Computed values

tetragonal Ca2PtAu (P4/mmm, #123) / MACE-MPA-0 (machine-learned potential) / atomic volume: 22.6 Å3/atom
triclinic Ga6P2AsSb3 (P1, #1), neutral Ga monovacancy (VGa) (site 3 of 6), relative to the pure elements, supercell of 24 atoms / PBEsol (remark: doubtful) / ΔE_f: 2.28 eV
(11-20) hexagonal AgIn3 surface (P-6m2, #187), thickness t = 4.8 Å / PBEsol / electronic DOS in a window of about ±0.2 eV centered on the Fermi energy: 0.473 states/eV per atom
tetragonal Cs5HBr4 (I4/mmm, #139) / PET-OMat-S (machine-learned potential) / bulk elastic modulus: 10 GPa
Ca2Ir4InGe3 (C222) / r2SCAN+SOC / electronic DOS in a window of about ±0.4 eV centered on the Fermi energy: 0.406 states/eV per atom
InGa4As4Sb (Cm), (010) surface, 6.2 Å film / HISS / electron affinity χ: 4.47 eV
(11-20) rhombohedral BeHgS2 surface (R3m, #160), thickness t = 3.7 Å / HSE12 / calculated direct gap E_g,dir: 3.873 eV
(11-20) rhombohedral ErTlSe2 surface (R-3m, #166), thickness t = 4.1 Å / r2SCAN / electron affinity χ: 4.59 eV
trigonal SrCu2SnSb2 (P-3m1, #164), neutral Sn on the Sr site (SnSr), relative to the pure elements, supercell of 24 atoms / BEEF-vdW (remark: doubtful: it includes the strain energy of another functional's geometry) / ΔE_f: 2.44 eV
(0 0 1) orthorhombic V2WSi6 surface (C222, #21), thickness t = 12.7 Å / optB86b-vdW / E_vac − E_F: 4.25 eV
cubic Nb6PdGa (Pm-3, #200), In dopant on a Ga site (InGa), 1 out of 4 / r2SCAN / electronic DOS in a window of about ±0.4 eV centered on the Fermi energy: 1.133 states/eV per atom
alpha-silver gallate (R-3m, #166), Ti dopant on an Ag site (TiAg), 1 out of 7 / PBEsol+SOC (remark: doubtful: the moment doesn't fit the electron count, so bands are partly filled on this k-mesh) / total spin moment per cell: 2.273 Bohr magnetons / largest atomic spin magnetic moment: 1.276 Bohr magnetons / highest atom-resolved orbital moment m_L in absolute value: 0.017 Bohr magnetons
monoclinic NbWS3Te (Pm, #6) / r2SCAN+SOC / electronic DOS in a window of about ±0.4 eV centered on the Fermi energy: 0.413 states/eV per atom
(0 0 1) tetragonal indium(III) arsenide surface (P42/mnm, #136), thickness t = 6.5 Å / HSE06 / calculated direct gap E_g,dir: 0.784 eV; vs measured: bulk InAs (F-43m): band gap = 0.41 eV (12 K, photoluminescence)
Sn3S4Se2, two-dimensional crystal / HSE06 (remark: doubtful) / valence band maximum below the vacuum level: 6.90 eV
tetragonal K2HgSnSe4 (I-42m, #121) / PET-MAD-S 1.6+D3(BJ) (machine-learned potential) / atomic volume: 27.9 Å3/atom; vs measured: volume = 28.27 Å³/atom (diffraction)
(1 0 0) orthorhombic dicobalt nitride surface (Pnnm, #58), thickness t = 10.6 Å / TASK / E_vac − E_F: 4.06 eV
trigonal CsRbCd2P2 (P-3m1, #164), Sb dopant on a P site (SbP), 1 out of 8 / HSE06 / calculated largest energy gap near the Fermi level: 0.740 eV / calculated occupied-unoccupied gap: 0.740 eV
(1 0 0) monoclinic In2AlAs3 surface (C2, #5), thickness t = 6.3 Å / SOGGA / calculated band gap: 0.35 eV
rock-salt scandium monoselenide, Re dopant on a Sc site (ReSc), x_Re = 6.25% / r2SCAN / a: 5.494 angstrom / average nearest-neighbor distance at the 6-coordinate dopant site: 2.570 angstrom / per-atom volume change ΔV/V_0: 1.832 %
cubic Cu3Zn (Pm-3m, #221) / r2SCAN / atomic volume: 12.0 Å3/atom
(1 0 0) tetragonal YBiSe surface (P4/nmm, #129), thickness t = 8.4 Å / TASK / valence band maximum below the vacuum level: 4.51 eV
(11-20) rhombohedral HfTi3C2N2 surface (R3m, #160), thickness t = 4.6 Å / HSE12 / calculated band gap: 0.00 eV
tetragonal Ge9Si (I-4, #82) / HSE06 / calculated largest energy gap near the Fermi level: 0.882 eV / calculated occupied-unoccupied gap: 0.882 eV
D03 Fe3Ga (Fm-3m) / PBEsol+DMFT / largest lasting magnetic moment of any d shell in the paramagnetic regime: 2.263 Bohr magnetons / largest instantaneous d-shell magnetic moment: 2.568 Bohr magnetons
(0 1 0) orthorhombic FeCo6Ga5 surface (Cmmm, #65), thickness t = 12.1 Å / PBEsol / mean nearest-neighbour distance: 2.404 angstrom / slab thickness between the outermost nuclei: 10.45 angstrom / min. internuclear distance: 2.341 angstrom
(1 1 0) monoclinic Ta3MoN4 surface (P2/m, #10), thickness t = 7.5 Å / HISS / electronic DOS in a window of about ±0.2 eV centered on the Fermi energy: 0.371 states/eV per atom
Ag4Cu3Al (R3m), (11-20) surface, 7.0 Å film / LDA / electronic DOS in a window of about ±0.2 eV centered on the Fermi energy: 0.281 states/eV per atom
monoclinic Ti2Sn3Se10 (C2/m, #12), two-dimensional crystal, 1 monolayer / LDA (remark: doubtful) / electronic DOS in a window of about ±0.2 eV centered on the Fermi energy: 0.244 states/eV per atom
hexagonal lanthanum(III) oxide (P-3m1, #164) / HISS / VRH shear modulus G: 46.09 GPa / Young's modulus E in the Hill approximation: 123.5 GPa / C11: 227.0 GPa / C12: 132.8 GPa / C13: 87.87 GPa / C33: 143.6 GPa
half-Heusler ZrIrAs (F-43m, #216), neutral As monovacancy (VAs), relative to the pure elements, supercell of 48 atoms / LAK (remark: doubtful: it includes the strain energy of another functional's geometry) / ΔE_f: 4.66 eV
(1 0 0) tetragonal NpAsS surface (P4/nmm, #129), thickness t = 3.8 Å / r2SCAN / total magnetic moment per atom: 1.31 μB per atom